First-principles data

cubic perovskite lanthanum iron oxide by HSE06 -> average volume per atom 12.0 Å³ per atom [measured: LaFeO3 (Pnma): volume = 12.11 Å³/atom (diffraction)]